BEEF-vdW gives Ti2Ga (P63/mmc) a cell length a of 4.534 Å and a c-axis length of 5.467 Å. In the lab, it shows a = 4.51, c = 5.5 Å (Ni2In type, approximate composition, X-ray diffraction).
HSE06 hybrid DFT predicts that β-Na2S2 (P63/mmc) has a cell length a of 4.486 Å and a c-axis length of 10.270 Å. Experiment gives it a = 4.494, c = 10.228 Å (X-ray rotation and powder photographs).
optB88-vdW predicts that natalyite (VNaSi2O6) has a cell length a of 9.719 Å, a b-axis lattice constant of 8.714 Å, a c-axis length of 5.304 Å and a ∠(a, c) of 106.14 deg. Experiment gives it a = 9.634, b = 8.741, c = 5.296 Å (on the paper's own axes).
BEEF-vdW predicts that Gd3Ga5O12 (Ia-3d) has a cell length a of 12.565 Å. As measured, it has a = 12.383 Å (cubic, single crystal).
HSE06 hybrid DFT gives anglesite (PbSO4) a cell length a of 8.521 Å, a b-axis lattice constant of 5.488 Å and a c-axis length of 7.073 Å. In the lab, it shows a = 8.48 Å (synchrotron powder XRD, on the paper's own axes).
AM05 gives zinc blende HgSe (F-43m, #216) a cell length a of 6.158 Å. In experiments on it, a = 6.084 Å (cubic).
DFT (PBE) predicts that D022 Al3V has a cell length a of 3.768 Å and a c-axis length of 8.312 Å. Experimentally, it has a = 3.78, c = 8.33 Å (D0_22).
r2SCAN meta-GGA gives perovskite NiKF3 (Pm-3m, #221) a cell length a of 4.008 Å. As measured, it has a = 4.013 Å (perovskite, cubic or pseudocubic cell).
r²SCAN+D3 predicts that kagome Sn2Fe3 has a cell length a of 5.310 Å and a c-axis length of 19.736 Å. In the lab, it shows a = 5.344, c = 19.845 Å (rhombohedral).
DFT (PBE) predicts that In2ZnTe4 (I-4, #82) has a cell length a of 6.248 Å and a c-axis length of 12.618 Å. Measurements on it find a = 6.122, c = 12.24 Å (defect chalcopyrite, 298 K).
r²SCAN+D3 gives AuSrSi3 (I4mm, #107) a cell length a of 4.392 Å and a c-axis length of 9.880 Å. In experiments on it, a = 4.409, c = 9.947 Å.
HSEsol gives AlB2-type MgB2 (P6/mmm) a cell length a of 3.063 Å and a c-axis length of 3.475 Å. When it is measured, a = 3.086, c = 3.522 Å (hexagonal).
PBE+U gives Cs2W3O12Te (P6_3, #173) a cell length a of 7.392 Å and a c-axis length of 12.997 Å. In experiments on it, a = 7.328, c = 12.408 Å (296 K, diffraction).
RPBE predicts that trigonal Mg3Sb2 has a cell length a of 4.642 Å and a c-axis length of 7.336 Å. When it is measured, a = 4.582, c = 7.243 Å (La2O3 type, alpha form).
r²SCAN0 predicts that Ca4PrO10B3 (Cm, #8) has a cell length a of 8.111 Å, a b-axis lattice constant of 15.949 Å, a c-axis length of 3.605 Å and a ∠(a, c) of 101.44 deg. Measurements on Ca4PrO10B3 (Cm) find a = 8.135, b = 16.067, c = 3.602 Å (295 K, powder XRD, on the paper's own axes).
LAK gives AgTi2 (I4/mmm, #139) a cell length a of 2.965 Å and a c-axis length of 12.337 Å. Experiment gives it a = 2.95 Å (MoSi2 type (C11b)).
r²SCANh predicts that InYBa2Se5 (Cmc2_1, #36) has a cell length a of 4.283 Å, a b-axis lattice constant of 18.996 Å and a c-axis length of 13.431 Å. In the lab, InYBa2Se5 (Cmc21) shows a = 4.252, b = 18.74, c = 13.271 Å (153 K, diffraction, on the paper's own axes).
DFT (PBE) gives L12 Rh3Sc a cell length a of 3.926 Å. When it is measured, a = 3.898 Å (ordered Cu3Au type).
LAK gives fluorite-type LaH2 (Fm-3m) a cell length a of 5.741 Å. When it is measured, a = 5.669 Å (fcc).
SCAN gives PbLi2GeS4 (I-42m, #121) a cell length a of 6.505 Å and a c-axis length of 7.877 Å. Measurements on it find a = 6.522, c = 7.76 Å (tetragonal, 173 K).
revPBE predicts that rhombohedral Bi2Se3 (remark: it relaxed far from the starting structure) has a cell length a of 4.220 Å and a c-axis length of 38.822 Å. Experiment gives Bi2Se3 (R-3m) a = 4.13, c = 28.55 Å.
B3LYP gives Os2Sc (P6_3/mmc, #194) a cell length a of 5.194 Å and a c-axis length of 8.691 Å. As measured, it has a = 5.179, c = 8.484 Å (C14).
MS2 gives Nb3KO8 (Cmcm, #63) a cell length a of 3.796 Å, a b-axis lattice constant of 21.389 Å and a c-axis length of 8.952 Å. In the lab, it shows a = 3.799, b = 21.16, c = 8.903 Å (diffraction, on the paper's own axes).
B3LYP predicts that KTP-type TlTiO5P has a cell length a of 13.109 Å, a b-axis lattice constant of 6.570 Å and a c-axis length of 10.654 Å. Measurements on it find a = 12.906, b = 6.468, c = 10.519 Å (293 K, diffraction, on the paper's own axes).
r²SCAN-L predicts that Pd2Ga (Pnma) has a cell length a of 5.604 Å, a b-axis lattice constant of 4.082 Å and a c-axis length of 7.847 Å. In the lab, it shows a = 5.483, b = 4.056, c = 7.786 Å (295 K, diffraction, on the paper's own axes).
revPBE+D3 predicts that alpha-IrV (Cmmm, #65) has a cell length a of 5.733 Å, a b-axis lattice constant of 6.645 Å and a c-axis length of 2.769 Å. When it is measured, a = 5.791, b = 6.756, c = 2.796 Å (diffraction, on the paper's own axes).
optB86b-vdW predicts that α-Zn3P2 (P42/nmc) has a cell length a of 8.066 Å and a c-axis length of 11.344 Å. When it is measured, a = 8.079, c = 11.397 Å (diffraction).
PBE+U gives ilmenite-type TiCoO3 a cell length a of 5.112 Å and a c-axis length of 14.073 Å. Experiment gives it a = 5.064, c = 13.908 Å (ilmenite, 150 K, neutron powder diffraction).
revPBE+D3 predicts that perovskite ScSmO3 has a cell length a of 5.774 Å, a b-axis lattice constant of 7.966 Å and a c-axis length of 5.511 Å. Experiment gives it a = 5.759, b = 7.963, c = 5.528 Å (orthorhombic perovskite, Pnma setting, powder X-ray diffraction, on the paper's own axes).
RPBE gives iridarsenite (IrAs2) a cell length a of 6.169 Å, a b-axis lattice constant of 6.174 Å, a c-axis length of 6.272 Å and a ∠(a, c) of 112.94 deg. Measurements on it find a = 6.055, b = 6.072, c = 6.159 Å (powder, on the paper's own axes).
rVV10 predicts that Ti2Yb2O7 (Fd-3m, #227) has a cell length a of 10.144 Å. Measurements on it find a = 10.02 Å (cubic pyrochlore, 250 K, neutron powder diffraction).
HSE06+D3 predicts that AlB2-type UB2 has a cell length a of 3.040 Å and a c-axis length of 3.972 Å. Experiment gives it a = 3.136, c = 3.988 Å (AlB2 type).